Calculated properties

With MACE-MPA-0 (machine-learned potential), we obtain for MgScBi (P4/nmm, #129) an E_f of -0.38 eV atom⁻¹.
Calculations on Co2PdSiO4 (Fmm2, #42) with PBEsol yield a highest spin magnetic moment among all atomic sites of 2.261 μB.
Calculations on CdSiAs2 (Cm, #8) with HSE06 yield a computed band gap of 0.00 eV. Measurements on CdSiAs2 (I-42d) find a band gap of 1.6 eV.
Calculations on Cr5Se4 (I4/m, #87) with MACE-MPA-0 (machine-learned potential) yield a volume of 16.5 A^3/atom.
Calculations on NaZr3O6 (Cm, #8) with r2SCAN yield a DOS within ~0.2 eV of EF of 0.330 states/eV per atom.
Calculations on Hf2ScN (P63/mmc, #194) with PET-OMat-S (machine-learned potential) yield a bulk modulus B0 of 112 GPa.
Calculations on PbCdZn2Se4 (P3m1, #156) with r2SCAN yield an E_f of -0.67 eV atom⁻¹.
Calculations on Ni3GeSe2 (P63/mmc, #194) with r2SCAN+D3(BJ) yield a volume of 15.8 A^3/atom.
With HSE06, we obtain for Na2ZnBr4 (Cmmm, #65) (biaxially strained by +1% in the (001) plane) a conduction-band effective mass of 0.38 m_0.
Calculations on C6H11NSe5 (P1, #1) (at 2 GPa) with rVV10 yield a volume of 11.6 A^3/atom.
With PBEsol, we obtain for LaCoGe (P4/nmm, #129) (biaxially strained by -1.5% in the (001) plane) an out-of-plane strain normal to (001) of 1.880 %.
With HSE06, we obtain for davemaoite (CaSiO3) (Pm-3m, #221) (at 3 GPa) a lattice constant a of 3.556 angstrom, a volumetric mass density of 4.291 g/cm³, a mean nearest-neighbour (NN) spacing of 1.925 angstrom, a minimum first-shell distance around O of 1.778 angstrom, a distance from O to its farthest first-shell neighbor of 1.778 angstrom and a volume change of -1.192 %. When CaSiO3 (cubic perovskite, Pm-3m) is measured, the density is 4.258 g/cm³ (298 K, zero-pressure value from equation-of-state fit, DAC X-ray diffraction).
With rMGGAC, we obtain for RbFeSe2 (C2/c, #15) a highest spin magnetic moment among all atomic sites of 3.464 μB. When it is measured, the ordered moment is 2.66 μB (powder, for Fe, neutron diffraction).
With HSE06, we obtain for CaPt2ZnGa (P4/nmm, #129) (remark: without LO-TO splitting) a top zone-centre optical mode of 254 1/cm.
With HSE06, we obtain for C40 WSi2 a computed band gap of 0.46 eV. Experimentally, WSi2 (hexagonal, P6222) has a band gap of 0.4 eV (film, from temperature dependence of resistivity, resistivity versus temperature).
Calculations on Cs3SO4Cl (P-43m) with MGGAC yield a computed minimum direct band gap of 4.993 eV.
With PET-OMat-S+D3(BJ) (machine-learned potential), we obtain for C8H10N14O4 (P-1) (-2% biaxial strain in the (001) plane) a ⟨σ∥⟩ (tension positive) of -0.628 GPa.
Calculations on Rh4NiFe5 (P3m1, #156) with HSE06 (remark: doubtful: it includes the strain energy of another functional's geometry) yield an E_f of -0.08 eV atom⁻¹.
Calculations on Sr4PBiSe (I4mm, #107) with SCAN+rVV10 yield a conduction-band effective mass of 0.10 m_0.
Calculations on MgLaIrGe2 (I-4m2, #119) ([001] axis strained uniaxially by +3.6%) with WC yield a DOS within ~0.2 eV of EF of 0.509 states/eV per atom.
Calculations on V4RhPt (F-43m) with SCAN yield a DOS within ~0.2 eV of EF of 0.818 states/eV per atom.
With PBEsol, we obtain for Ba2ZnPBi (Cmc21, #36) (fixed Ba2ZnAsBi cell) a mean nearest-neighbour (NN) spacing of 2.815 angstrom and a ⟨d⟩ from the P site to its 2 NNs of 2.449 angstrom.
Calculations on inverse spinel Mg2TiO4 (Imma, #74) (biaxially strained by +3% in the (001) plane) with PET-MAD-S 1.6 (machine-learned potential) yield a volume of 11.0 A^3/atom.
Calculations on Ba2CuSi2O7 (P-421m, #113) with r2SCAN0 yield a computed band gap of 5.13 eV.
With r2SCAN+rVV10, we obtain for Sn2H4O2SSe (Pc, #7) an E_f of -0.28 eV atom⁻¹.
Calculations on HfSi5N8 (I-4, #82) with GFN1-xTB (tight binding) (remark: doubtful: the cell is unstable against strain in DFT) yield a C44 of 80.93 GPa, a Poisson's ratio (Hill) of 0.343, an aggregate compressional wave velocity VP of 7.739 km s⁻¹, a transverse acoustic velocity vT in polycrystalline form of 3.781 km s⁻¹ and a Debye temperature (elastic) of 568.0 K.
With LAK, we obtain for YPd5Al2 (I4/mmm, #139) (at 20 GPa) a computed band gap of 0.00 eV.
With PBEsol, we obtain for Ba2Mg4PdPt (Pm, #6) a volume of 25.9 A^3/atom.
Calculations on Ruddlesden–Popper Sr3V2O7 (I4/mmm, #139) (at 4.5 GPa) with HSE06 yield a computed band gap of 0.00 eV.
Calculations on Ni2Ge (P-62m) with r2SCAN yield a volumetric mass density of 8.995 g/cm³, a mean nearest-neighbour (NN) spacing of 2.367 angstrom, a lattice constant a of 6.477 angstrom, a unit cell dimension c of 2.897 angstrom and a shortest interatomic distance involving Ni of 2.326 angstrom.
Calculations on La4GePTe2 (P2/m, #10) with HSE06 yield a computed band gap of 0.00 eV.
With B1WC, we obtain for Cs2PbTe2 (Ibam) a computed band gap of 2.30 eV.